First-principles data

Calculations on a (110)-oriented surface of Ni2CuZn intermetallic in Fm-3m (6.0 Å film) with PET-OMat-S (machine-learned potential) yield a surface energy of 1.75 J/m2. Calculations on Cu substituting for Mg (site 1 of 2) in Mg2CdSnO4 in Pm (1 in 8) with rev-vdW-DF2 (remark: doubtful) yield a net spin moment of the cell of 0.455 μB and a largest spin moment on one atom of 0.208 μB. With PBE, we obtain for In3W in Fm-3m a formation energy of 0.92 eV/atom. With MACE-MPA-0 (machine-learned potential), we obtain for titanium replacing niobium (Ti_Nb) in LuNbSe4 (lutetium niobium selenide) in P-6m2 (under -1% of biaxial strain in the (0001) plane, 1 in 4) (remark: doubtful: it includes the strain energy of another functional's geometry) a substitution energy of -0.60 eV. Calculations on CdSnSiGeO7 in P1 with PBEsol yield a formation energy of -1.95 eV/atom. Calculations on vacancy-ordered double perovskite rubidium hexachlorostannate(IV) with PET-OMAD-S (machine-learned potential) yield a volume of 28.6 Å³/atom. In the lab, it shows a volume of 28.94 Å³/atom (diffraction). With HSE06, we obtain for a neutral C interstitial in Si5C3 in P-43m (32-atom cell) a calculated widest gap near the Fermi level of 0.937 eV, a calculated gap between filled and empty levels of 0.937 eV, a net spin moment of the cell of 2 μB and a largest spin moment on one atom of 0.366 μB. With PBE, we obtain for the (101) surface of Bi2O2Se in I4/mmm (3.7 Å film) an ionization potential of 4.96 eV. Measurements on Bi2O2Se (I4/mmm) find an ionisation energy of 5.1 eV (n-type, valence band level). Calculations on a (111)-oriented surface of L12 VPt3 (11.3 Å film) with r2SCAN yield a density of states within about 0.2 eV of the Fermi level of 1.022 states/eV per atom, a spin polarisation near the Fermi level of 47.58 % and a largest spin moment on one atom of 1.856 μB. With PET-OMat-S (machine-learned potential), we obtain for a (010)-oriented surface of TiMo2 intermetallic in P21/m (4.4 Å film) a surface energy of 2.34 J/m2. With SevenNet-l3i5 (machine-learned potential), we obtain for Sb5As3 in R3m a formation energy of 0.00 eV/atom. With PBE, we obtain for YGa3O6 (yttrium gallium oxide) in R3 a volume of 11.1 Å³/atom. With MACE-MPA-0 (machine-learned potential), we obtain for nitrogen replacing oxygen (N_O) in Cu2O (dicopper oxide) in Cmme (under +2.4% of biaxial strain in the (110) plane, 1 in 8) a substitution energy of 2.75 eV. Calculations on a (100)-oriented surface of Pt2Mo-type VNi2 (5.0 Å film) with r2SCAN yield a work function of 4.35 eV. With r2SCAN, we obtain for vanadium replacing chromium in CrWCN in Pmm2 (25% V) a lattice constant a of 2.741 Å, a lattice constant b of 2.817 Å, a lattice constant c of 4.846 Å, a mean distance from the doped site to its 6 nearest neighbours of 2.115 Å and a change in volume per atom of 0.815 %. With PBEsol, we obtain for Br substituting for S in a sheet of WS2 (1 in 24) (remark: doubtful) a work function of 4.02 eV. Calculations on Cs2AgBi intermetallic in Cmcm with PBE+D3(BJ) yield a volume of 41.5 Å³/atom. With PBEsol, we obtain for Ta2NbGe3Si3 in C2 a lattice constant a of 4.852 Å, a lattice constant b of 8.418 Å, a lattice constant c of 6.655 Å, a density of 9.249 g/cm³, a mean distance to the nearest neighbour of 2.600 Å and a β of the conventional cell of 90.13 °. Calculations on lead replacing indium (Pb_In) in InGaMgO4 (indium gallium magnesium oxide) in R3m (1 in 4) with r²SCAN+rVV10 yield a calculated widest gap near the Fermi level of 1.468 eV and a calculated gap between filled and empty levels of 0.000 eV. With r2SCAN, we obtain for a neutral interstitial hydrogen atom (H_i) in PdAu intermetallic in R-3m (32-atom cell) a largest shift of a host atom of 0.072 Å. Calculations on antimony replacing germanium (Sb_Ge) in Si4C3Ge in Amm2 (1 in 4) with r2SCAN yield a lattice constant a of 3.184 Å, a lattice constant b of 6.710 Å, a lattice constant c of 9.544 Å, a mean distance from the doped site to its 4 nearest neighbours of 2.415 Å and a change in volume per atom of 1.179 %. With vdW-DF-cx, we obtain for an isolated sheet of romarchite (stannous oxide) (1 layer) a formation energy of -1.27 eV/atom. Calculations on HfTiGe2Si2 in F222 with AM05 (remark: doubtful: it includes the strain energy of another functional's geometry) yield a formation energy of -0.56 eV/atom. Calculations on chalcopyrite CdSiAs2 in I-42d with PBE0@PBE yield a calculated widest gap near the Fermi level of 1.896 eV and a calculated gap between filled and empty levels of 1.896 eV. In experiments on it, the band gap is 1.55 eV (chalcopyrite). With PET-OMAD-S (machine-learned potential), we obtain for SnGeSi in C2/m a volume of 25.3 Å³/atom. With HSE06@PBE, we obtain for berndtite (tin(IV) sulfide) in P-3m1 a calculated band gap of 2.04 eV. Experimentally, SnS2 (P-3m1) has a band gap of 2.2 eV (298 K, direct). With PBEsol, we obtain for ScZnInO4 (scandium zinc indium oxide) in R3m a volume of 12.6 Å³/atom. With PBE, we obtain for a (100)-oriented surface of FeCoNi intermetallic in I4mm (5.0 Å film) a work function of 4.44 eV. Calculations on a (11-20)-oriented surface of 9R-zinc(II) sulfide in R3m (5.8 Å film) with HSE06 yield a calculated smallest direct gap of 3.815 eV. Experiment gives bulk ZnS (β, zincblende, F-43m) a band gap of 3.84 eV. Calculations on rock-salt vanadium monocarbide with PBEsol yield a lattice constant a of 4.129 Å, a density of 5.940 g/cm³, a mean distance to the nearest neighbour of 2.065 Å and a shortest distance between two atoms of 2.065 Å. Measurements on it find a = 4.182 Å (diffraction) and a density of 5.8 g/cm³. Calculations on a sheet of HfSSe in C2/m (5 layers) with LDA yield an electron affinity of 5.42 eV. Calculations on Ag3Sn intermetallic in R-3m with PBEsol yield a density of states within about 0.4 eV of the Fermi level of 0.309 states/eV per atom and a highest zone-centre vibration of the computed cell of 151.5 cm⁻¹.